With DFT (r2SCAN), we obtain for hexagonal Sc2NCl (P63/mmc) a shear modulus G of 76 GPa and a tensile modulus of 182 GPa. Calculations on CdCO2I2 (P-1) with r²SCAN+rVV10 yield a shear modulus G of 6.6 GPa and a tensile modulus of 17.1 GPa. Calculations on orthorhombic PrPt (Pnma) with DFT (r2SCAN) yield a shear modulus G of 30 GPa and a tensile modulus of 83 GPa. With DFT (r2SCAN), we obtain for trigonal Li8Ga2As2S3 (P-3m1) a shear modulus G of 37 GPa and a tensile modulus of 87 GPa. Calculations on tetragonal Hf4ZrC5 (I4/m) with DFT (r2SCAN) yield a shear modulus G of 189 GPa and a tensile modulus of 450 GPa. Calculations on LiNi8Ga3O16 (C2) with DFT (r2SCAN) yield a shear modulus G of 63 GPa and a tensile modulus of 169 GPa. Calculations on FeTiTe (F-43m) with DFT (r2SCAN) yield a shear modulus G of 83 GPa and a tensile modulus of 212 GPa. Calculations on hexagonal Sc3SiB4 (P-6m2) with DFT (r2SCAN) yield a shear modulus G of 135 GPa and a tensile modulus of 313 GPa. With r²SCAN+rVV10, we obtain for cubic Sc3Ta3Ru8Sn2 (Pm-3m) a shear modulus G of 119 GPa and a tensile modulus of 303 GPa. With DFT (r2SCAN), we obtain for Pt3GaSi4 (P63/mmc) a shear modulus G of 48 GPa and a tensile modulus of 132 GPa. Calculations on KLiAgSbSe2S2 (C2) with r²SCAN+rVV10 yield a shear modulus G of 12 GPa and a tensile modulus of 32 GPa. Calculations on triclinic Ru5ZnAl7 (P-1) with DFT (r2SCAN) yield a shear modulus G of 86 GPa and a tensile modulus of 224 GPa. In the lab, SrTiO3 (Pm-3m) shows a Young's modulus of 285 GPa. In the lab, SrTiO3 (perovskite, Pm-3m) shows a shear modulus of 117 GPa (isotropic aggregate). Calculations on rhombohedral SrTiO3 (R-3) with r²SCAN+U+rVV10 yield a shear modulus G of 56 GPa and a tensile modulus of 147 GPa. With DFT (r2SCAN), we obtain for Sc6Nb3C8 (P-31m) a shear modulus G of 136 GPa and a tensile modulus of 328 GPa. Calculations on orthorhombic In2SiO4F2 (Pnma) with DFT (r2SCAN) yield a shear modulus G of 58 GPa and a tensile modulus of 153 GPa. Calculations on tetragonal CsPd5AlS2 (P4/mmm) with DFT (r2SCAN) yield a shear modulus G of 30 GPa and a tensile modulus of 78 GPa.